First-principles data

InBa$_{2}$SbTe$_{5}$ (#36) was studied in HSE06, where its calculated smallest direct band-gap energy E$_{g}$,dir equals 1.51 eV, its calculated SOC-corrected band gap equals 1.09 eV and its calculated E$_{g}$^dir (with SOC) equals 1.33 eV.

Within HSE06, FeI$_{2}$Br (#44) is found to have a calculated smallest direct band-gap energy E$_{g}$,dir of 1.70 eV and a calculated SOC-corrected band gap of 1.42 eV.

AlInTe$_{3}$ (#14) was studied in HSE06, where its calculated smallest direct band-gap energy E$_{g}$,dir equals 1.36 eV, its calculated SOC-corrected band gap equals 1.14 eV and its calculated E$_{g}$^dir (with SOC) equals 1.14 eV.

kieserite-type NiSeO$_{4}$·H$_{2}$O was studied in GW (G₀W₀@r2SCAN), where its calculated smallest direct band-gap energy E$_{g}$,dir equals 5.73 eV, its calculated SOC-corrected band gap equals 5.65 eV, its quasi-particle pole strength at the valence band top equals 0.70 and its Z$_{CBM}$ equals 0.74.

ZnCaOS (#29) was studied in HSE06, where its calculated smallest direct band-gap energy E$_{g}$,dir equals 3.69 eV and its calculated SOC-corrected band gap equals 3.68 eV. Experiment gives ZnCaOS (P63mc) an optical gap of 4.5 eV (the peak of the host exciton's band, not its onset, at 10 K, by luminescence excitation spectroscopy, on a powder). Experiment gives ZnCaOS (hexagonal, P63mc) a band gap of 3.7 eV.

Within HSE06, ordered ZnSe$_{0.2}$S$_{0.8}$ (#156) is found to have a calculated smallest direct band-gap energy E$_{g}$,dir of 2.74 eV, a calculated SOC-corrected band gap of 2.61 eV and a calculated E$_{g}$^dir (with SOC) of 2.61 eV.

Within r2SCAN+rVV10, LaLiCl$_{4}$ (#88) is found to have a calculated smallest direct band-gap energy E$_{g}$,dir of 4.67 eV.

C$_{12}$H$_{13}$N$_{5}$O$_{2}$ (#2) was studied in HSE06, where its calculated smallest direct band-gap energy E$_{g}$,dir equals 2.77 eV and its calculated SOC-corrected band gap equals 2.76 eV.

Within HSE06, ThRbSe$_{2}$F (#11) is found to have a calculated smallest direct band-gap energy E$_{g}$,dir of 3.39 eV, a calculated SOC-corrected band gap of 3.30 eV and a calculated E$_{g}$^dir (with SOC) of 3.30 eV.

Within HSE06, Al$_{2}$BaSe$_{4}$ (#66) is found to have a calculated smallest direct band-gap energy E$_{g}$,dir of 4.13 eV, a calculated SOC-corrected band gap of 3.88 eV and a calculated E$_{g}$^dir (with SOC) of 4.09 eV.

Within HSE06, Fe$_{3}$Cr$_{2}$SbP$_{6}$O$_{24}$ (#1) is found to have a calculated smallest direct band-gap energy E$_{g}$,dir of 1.75 eV and a calculated SOC-corrected band gap of 1.74 eV.

AlCa$_{3}$N$_{3}$ (#176) was studied in HSE06, where its calculated smallest direct band-gap energy E$_{g}$,dir equals 1.78 eV and its calculated SOC-corrected band gap equals 1.76 eV.

Within HSE06, Zn2(O2)F4 (C2/m) is found to have a calculated smallest direct band-gap energy E$_{g}$,dir of 4.80 eV.

Zn$_{2}$TlLiO$_{4}$ (#121) was studied in HSE06, where its calculated smallest direct band-gap energy E$_{g}$,dir equals 1.84 eV, its calculated SOC-corrected band gap equals 1.85 eV and its calculated E$_{g}$^dir (with SOC) equals 1.85 eV.

Within r2SCAN+U+rVV10, K$_{2}$Mo$_{2}$O$_{5}$(C$_{2}$O$_{4}$)$_{2}$·2H$_{2}$O (#14) is found to have a calculated smallest direct band-gap energy E$_{g}$,dir of 3.11 eV.

Within r2SCAN+U, monoclinic Pb₂Cu(BO₃)₂ (P2₁/c) is found to have a calculated smallest direct band-gap energy E$_{g}$,dir of 2.18 eV and a calculated SOC-corrected band gap of 2.12 eV.

Within r²SCAN, KAg2GaF6 (P21/c) is found to have a calculated smallest direct band-gap energy E$_{g}$,dir of 2.56 eV.

Cs3Sc3TiS8 (R-3m) was studied in HSE06, where its calculated smallest direct band-gap energy E$_{g}$,dir equals 1.92 eV and its calculated SOC-corrected band gap equals 1.88 eV.

Within HSE06, K2CrCl4 (P4/mmm) is found to have a calculated smallest direct band-gap energy E$_{g}$,dir of 4.74 eV.

Within HSE06, Eu(OH)I (C2/m) is found to have a calculated smallest direct band-gap energy E$_{g}$,dir of 2.70 eV and a calculated SOC-corrected band gap of 2.44 eV.

In$_{2}$AgLiS$_{4}$ (#121) was studied in r²SCAN, where its calculated smallest direct band-gap energy E$_{g}$,dir equals 1.50 eV.

EuKAsO$_{4}$ (#11) was studied in HSE06, where its calculated smallest direct band-gap energy E$_{g}$,dir equals 1.95 eV.

Mn$_{2}$Ag$_{5}$F$_{12}$ (#12) was studied in HSE06, where its calculated smallest direct band-gap energy E$_{g}$,dir equals 2.04 eV.

tychite (Na$_{6}$Mg$_{2}$C$_{4}$O$_{16}$S) was studied in HSE06, where its calculated smallest direct band-gap energy E$_{g}$,dir equals 6.58 eV and its calculated SOC-corrected band gap equals 6.58 eV.